orpiment (As2S3) (space group P21/c), temperature: 300, mass of: S, mass: 79.0
functional: Boltzmann equation in r2SCAN+rVV10, with S's mass set to 79
κl,avg (300 K, BTE, r2SCAN, mass of one element modified): 2.60 W/m·K
r2SCAN Boltzmann-transport lattice thermal conductivity κl along the best-conducting direction at room temperature after mass substitution on one element: 4.82 W/m·K
smallest principal component of the lattice thermal conductivity tensor at room temperature from the Boltzmann transport equation with r²SCAN and a modified mass for one element: 0.71 W/m·K
κ_lat anisotropy ratio (max/min) at room temperature from the r2SCAN phonon BTE with mass substitution on a single element: 6.77
isotopically pure average lattice thermal conductivity at room temperature (r2SCAN, BTE, one element's mass changed): 2.62 W/m·K
average phonon linewidth-to-frequency ratio at room temperature from the r2SCAN Boltzmann transport equation with the mass of one element modified: 1.05 %

Mg₆NiTe₂ (space group P6̄2m)
functional: r2SCAN+rVV10, with independent particles
film k at 365 nm: 2.55
film RI at 365 nm: 2.16

LiYMgWO6 (space group P21)
functional: PBE0
theoretical Eg^dir: 6.00 eV
volumetric mass density: 5.97 g cm⁻³

CdMoN₂ (space group P6₃/mmc), (0001) slab
functional: r²SCAN
surface energy per unit area: 0.79 J m-2

scheelite calcium tungstate, (001) slab
functional: r2SCAN+rVV10
surface energy per unit area: 0.75 J m-2

NaTlS₃ (space group Cm)
functional: G0W0 from r2SCAN
theoretical direct–fundamental quasiparticle gap difference (G₀W₀, electron–hole interaction neglected): 0.20 eV

YCuIn₂ (space group I4/mmm)
functional: r²SCAN
magnetization M: 0.00 μ_B/atom

Y3GeO7 (space group C2221), (011) surface
functional: r²SCAN
VBM depth below vacuum: 6.11 eV

orthorhombic perovskite barium hafnium sulfide, temperature: 100
functional: r2SCAN+rVV10
lattice thermal conductivity along the most conductive direction at 100 K (BTE, r2SCAN): 5.75 W/m·K
directionally averaged lattice thermal conductivity κl at 100 K for a monoisotopic composition (Peierls–Boltzmann equation, r2SCAN): 5.53 W/m·K
Γ_4ph/Γ_total of heat-carrying phonons at 100 K (r2SCAN, BTE): 3.4 %
phonon mean free path at which the normalized cumulative κL reaches 0.5 (BTE with r2SCAN, T = 100 K): 37.6 nm
phononic thermal conductivity κph parallel to the crystallographic a axis at 100 K from the BTE at the r2SCAN level: 5.75 W/m·K
lattice thermal cond. κ_latt ∥ b (T = 100 K, r2SCAN, Boltzmann eq.): 5.69 W/m·K

Ca₂Cu₂HfS₅ (space group C2/m)
functional: r²SCAN
magnetization M: 0.00 μ_B/atom

BiRuTe (space group P2₁/c)
functional: derived from perturbation theory for the dielectric response (r2SCAN)
largest principal refractive index: 5.22
mean Born dynamical charge on Bi: 3.56 e

LiNbB₄ (space group P6/mmm)
functional: r²SCAN
ΔHf: -0.52 eV atom⁻¹

lithium carbide (space group Immm)
functional: HSE06
V/N: 11.6 A^3/atom
experimental value: volume = 11.99 Å³/atom (diffraction)

α-bismuth ferrite, temperature: 300
functional: r2SCAN+U
r2SCAN+U BTE 4ph share of heat-carrying phonon scattering at room temperature: 14.0 %
r2SCAN+U BTE phonon MFP at 50% thermal conductivity accumulation at room temperature: 44.9 nm

Sc₂GaS (space group Cmcm)
functional: r2SCAN+rVV10
V/N: 18.5 A^3/atom

Sb2Te3 (space group R-3m)
functional: LDA
theoretical energy band gap: 0.00 eV
experimental value: band gap = 0.3 eV (300 K)